With LAK, we obtain for Ga5P4As in I-4m2 a CBM effective mass of 0.25 m_0.
With DFT-LDA, we obtain for trigonal C6Si5Zr in P3m1 a CBM effective mass of 0.76 m_0.
Calculations on cristobalite-type BO4P in I-4 with PBE+D3(BJ) yield a CBM effective mass of 1.41 m_0.
With PBEsol+D3, we obtain for gamma-CuI in F-43m (-2.25% equibiaxial strain in (111)) a CBM effective mass of 0.17 m_0. Experimentally, unstrained CuI (F-43m) has an electron mass of 0.3 m_e (from emission band temperature shift, exciton-electron collision emission).
Calculations on trigonal C2K2Pd in P-3m1 with GGA-PBEsol yield a CBM effective mass of 0.36 m_0.
With GGA-PBE, we obtain for orthorhombic Ba3HfO9Ti2 in Amm2 a CBM effective mass of 0.87 m_0.
With revPBE, we obtain for cubic O3SrTi in Pm-3m a CBM effective mass of 0.58 m_0. As measured, it has an electron mass of 1.8 mₑ (roughly, a density-of-states mass, at light doping, below 9 K, from the electronic specific heat, on Nb-doped single crystals).
With GGA-PBEsol, we obtain for orthorhombic Hf2MgO5 in Cmcm (at 5 gigapascals) (remark: doubtful) a CBM effective mass of 0.50 m_0.
With r²SCAN, we obtain for AgAlTe2 in I-42d (+1.6% biaxial strain in the (001) plane) a CBM effective mass of 0.13 m_0.
Calculations on LiNbO3-type MgO3Si with GGA-PBEsol yield a CBM effective mass of 0.42 m_0.
Calculations on trigonal Br2CaH12O6 in P321 (+1% [0001] uniaxial strain) with LAK yield a CBM effective mass of 0.41 m_0.
Calculations on tetragonal MgO3Ti in P4mm with GGA-PBEsol (remark: doubtful) yield a CBM effective mass of 0.94 m_0.
Calculations on cubic Ca2MgO6Te in Fm-3m with r²SCAN yield a CBM effective mass of 0.41 m_0.
With PBE+D3(BJ), we obtain for ZrSnSe4 in P-3m1 (+2.4% biaxial strain in the (0001) plane) (remark: doubtful: the gap is so narrow that the bands may be inverted) a CBM effective mass of 0.52 m_0.
Calculations on an isolated sheet of SSeZr (isotropic in-plane strain of +1%) with GGA-PBEsol yield a CBM effective mass of 0.43 m_0.
Calculations on rhombohedral S8Sn3Zr in R-3m (uniaxial ε_[0001] = +1.6%, ε⊥ = 0) with GGA-PBE yield a CBM effective mass of 0.49 m_0.
Calculations on W2Mo2S7Se in P3m1 with GGA-PBEsol (remark: doubtful) yield a CBM effective mass of 0.64 m_0.
Calculations on monoclinic Ga3LuO6 in Cm (+2.4% (010) biaxial strain, out-of-plane dimension fixed) with PBE+D3(BJ) yield a CBM effective mass of 0.25 m_0.
With GGA-PBEsol, we obtain for a sheet of Ge4P2BrCl (+3% uniaxial strain in its plane, at right angles to a shortest lattice vector) a CBM effective mass of 0.52 m_0.
Calculations on rhombohedral BaCl2F2Hg in R-3m with GGA-PBEsol yield a CBM effective mass of 0.83 m_0.
Calculations on tetragonal O10Sn3Ti2 in P42/mnm with GGA-PBE yield a CBM effective mass of 0.88 m_0.
With GLLB-SC, we obtain for alpha-N4Si3 a CBM effective mass of 0.42 m_0. Experiment gives N4Si3 (amorphous) an electron mass of 0.5 m_e (film, approximate value).
Calculations on hexagonal H7ReSr3 in P63/mmc (+3% [0001] uniaxial strain) with AM05 yield a CBM effective mass of 0.97 m_0.
With PBE+D3(BJ), we obtain for rhombohedral Ga4SSe2Te in R3m (-1.5% [11-20] uniaxial strain) (remark: doubtful: the gap is so narrow that the bands may be inverted) a CBM effective mass of 0.12 m_0.